Simulation summary

Formula & Space group & System & Method & Remark & Result & experimental value \\
\hline
NaCl-type HgO & - & relaxed from the rocksalt structure & HSE06 hybrid DFT & - & electronic density of states near the Fermi level (within about 0.2 eV) 0.273 states/eV per atom; mean magnitude of the group velocity on the Fermi surface 3.115 10⁵ m/s & - \\
ZrNbSiGe & No. 47 & (100)-plane biaxial strain: +0.5% & r2SCAN meta-GGA & - & unit-cell edge length a 3.748 angstrom; b-axis length 3.843 angstrom; c 4.878 angstrom; mass per unit volume 6.733 g/cm^3; average nearest-neighbor distance 2.684 angstrom; min. Si–1NN distance 2.684 angstrom & - \\
omega-phase Ti & - & - & rVV10 & - & electronic density of states near the Fermi level (within about 0.2 eV) 1.034 states/eV per atom; mean magnitude of the group velocity on the Fermi surface 2.154 10⁵ m/s & - \\
La3GeN2 & No. 139 & - & PET-OMat-S (machine-learned potential) & without LO-TO splitting & maximum zone-center phonon frequency (no LO-TO splitting) 457 cm-1 & - \\
Hf3FeIr2 & No. 123 & under biaxial strain of +2.4% in the (001) plane, other dimensions fixed & r2SCAN meta-GGA & - & electron spin polarization in an energy window around EF 7.31 %; max. atomic spin moment ms 1.882 Bohr magnetons; ΔE vs. the undeformed cell 25.15 meV per atom; mean biaxial stress (tension positive) 9.350 GPa & - \\
Au5Al & No. 123 & - & HSE06 hybrid DFT & doubtful: it includes the strain energy of another functional's geometry & formation enthalpy -0.1 eV/atom & - \\
Sc5Ag4Al & No. 123 & (100)-plane biaxial strain: +0.75% & PET-OMat-S (machine-learned potential) & - & ΔE vs. the undeformed cell 0.386 meV per atom; mean biaxial stress (tension positive) 0.415 GPa & - \\
TiVO4 & No. 65 & - & r2SCAN meta-GGA & doubtful: it includes the strain energy of another functional's geometry & ΔE relative to the I41md configuration 15.79 meV per atom & - \\
Al4B3Sb7 & No. 44 & - & r2SCAN meta-GGA & - & mass per unit volume 4.840 g/cm^3; average nearest-neighbor distance 2.422 angstrom; unit-cell edge length a 4.057 angstrom; b-axis length 28.44 angstrom; c 5.903 angstrom; average distance from the Sb site to its first coordination shell 2.454 angstrom & - \\
MnFeCoPt & No. 119 & at the lattice parameters of MnFeCoNi & DFT (PBEsol) & - & C12 268.5 GPa; C13 412.2 GPa; C33 697.4 GPa; C44 280.6 GPa; max. atomic spin moment ms 1.442 Bohr magnetons; VRH Poisson's ratio 0.302 & - \\
C10H10O4S2 & P-1 & at 4 GPa & r²SCAN+D3(BJ) & - & effective mass of electrons 1.31 m_e & - \\
Ti3Re4Si & No. 47 & - & PET-OMat-S (machine-learned potential) & - & volume per atom 15 Å³/atom & - \\
Pb2LiCuS2F2 & P-4m2 & -3.6% biaxial strain in the (001) plane & HSE06 hybrid DFT & - & strain perpendicular to the (001) plane 3.813 % & - \\
Ag2CdSiS3Te & No. 6 & - & HSE06 hybrid DFT & - & ΔE relative to the Cm configuration 0.191 meV per atom & - \\
Sb2B2P3As & P3m1 & - & PET-MAD-S 1.6 (machine-learned potential) & - & formation enthalpy 0.1 eV/atom & - \\
MgCN2 & No. 166 & under uniaxial strain of -3% in the [0001] direction, other dimensions fixed & B3LYP & - & calculated band gap 5.8 eV & - \\
NaLi2LuP2 & No. 164 & - & DFT (PBEsol) & - & mass per unit volume 4.503 g/cm^3; average nearest-neighbor distance 2.549 angstrom; unit-cell edge length a 4.104 angstrom; c 6.920 angstrom; average of the 6 shortest interatomic distances from the Lu site 2.841 angstrom & - \\
ZrPtS4 & No. 10 & -0.5% [001] uniaxial strain & rVV10 & - & effective mass of electrons 0.43 m_e & - \\
Co3Pd2Ni3 & P3m1 & - & MACE-MPA-0 (machine-learned potential) & - & volume per atom 12 Å³/atom & - \\
HfTi3SiC2 & Cmcm & - & r2SCAN meta-GGA & - & volume per atom 13 Å³/atom & - \\
rock salt ScP & No. 225 & - & MACE-MPA-0 (machine-learned potential) & - & volume per atom 19 Å³/atom & volume = 18.74 Å³/atom (diffraction) \\
CaTi2O5 & No. 2 & at the lattice parameters of CaGe2O5 & r2SCAN meta-GGA & - & optical absorption threshold at 10 per micron 3.892 eV; spectral reflectance at 589 nm 16.01 %; RI at 589 nm 2.334; imaginary refractive index (589 nm) 0.000; RI at 193 nm 2.322; imaginary refractive index (193 nm) 1.161 & - \\
Rh2CoNiAl4 & No. 166 & - & DFT (PBEsol) & without LO-TO splitting & maximum zone-center phonon frequency (no LO-TO splitting) 343 cm-1 & - \\
LaCoIrAsP & No. 21 & - & HSE06 hybrid DFT & - & frequency of the lowest Γ-point optical mode (negative values denote imaginary frequencies) 54.14 cm-1 & - \\